Compound; Symmetry; Case; Functional; Remark; Result; measured
Ge2 Hf1 Si2 Ti1; F222; -; GGA-PBEsol; -; N(E) within ~0.4 eV of E_F 0.334 states/eV per atom; -
vacancy-ordered double perovskite Rb2PdCl6(1 1 1) surface; Fm-3m; film thickness 22.8 Å; HSEsol; -; ionization potential (IP) 7.7 eV; -
ordered GaTe0.5Se0.5; P3m1; -; revPBE+D3(BJ); -; "computed largest spacing between adjacent energy levels near the Fermi level 0.353 eV; computed ε(lowest unoccupied) − ε(highest occupied) 0.353 eV"; GaTe0.5Se0.5 (alloy, monoclinic, C2/m): band gap 1.8 eV (nanostructure, photoluminescence)
B1 Li1 Se2(11-20) surface; P3m1; film thickness 8.8 Å; HSE06@PBE; -; conduction band minimum below the vacuum level 2.8 eV; -
SrAg2AlSb; I4mm; La substituting for Sr, 1 in 5; DFT-LDA; -; energy of substitution -0.4 eV; -
thallium indium sulfide TlInS2; I222; -; mBJ; -; directionally averaged hole effective mass (harmonic mean) 0.645 m_e; -
tin silicide SnSi5; P3m1; substitutional Ga on the Si site (GaSi) (site 2 of 5), 20% Ga-doped; r²SCAN; doubtful; per-atom volume change ΔV/V_0 2.502 %; -
gallium aluminum antimonide GaAl2Sb3; P3m1; substitutional Sn on the Sb site (SnSb) (next to 1 Al and 3 Ga), on 1 of 12 sublattice sites; PBE+D3(BJ); -; energy of substitution 0.8 eV; -